Simulation summary

compound & symmetry & system & experiment & functional & remark & result \\
\hline
GeSe & Cmcm & on the lattice of GeTe & unstrained GeSe (gamma, hexagonal layered, P63mc): highest zone-centre phonon 269 cm⁻¹ (Raman spectroscopy) & vdW-DF-C09 & doubtful: it relaxed to a cell whose proportions differ from the given one's by over 8%; without LO-TO splitting & highest optical phonon frequency at Γ 260 cm-1 \\
ordered Cd$_{0.75}$Zn$_{0.25}$S$_{0.75}$Te$_{0.25}$ & P3m1 & - & - & LDA & - & cell volume per atom 25.0 Å³ per atom \\
ordered In$_{0.8}$Ga$_{0.2}$P$_{0.2}$As$_{0.8}$ & Imm2 & -2.4% uniaxial strain along [010] & - & BEEF-vdW & - & cell volume per atom 27.9 Å³ per atom \\
ordered BeZn$_{0.5}$Cd$_{0.5}$Te$_2$ & Pm & - & - & LDA & - & conduction-band effective mass 0.13 mₑ \\
SrAg2Se2 & I4/mmm & - & - & MS2 & - & ΔE$_f$ -0.83 eV per atom \\
zinc blende CdTe & F$\bar{4}$3m & +3% uniaxial strain along [001] & - & Stillinger-Weber (force field) & - & strain-induced change in total energy 3.100 meV/atom; uniaxial normal stress (compression negative) 0.975 GPa \\
ordered CaHf$_{0.5}$Zr$_{0.5}$Sb$_{1.5}$P$_{0.5}$ & Pm & - & - & r2SCAN & - & cell volume per atom 26.3 Å³ per atom \\
Ag$_3$HF$_2$ & P$\bar{3}$m1 & - & - & r2SCAN & - & cell volume per atom 12.9 Å³ per atom \\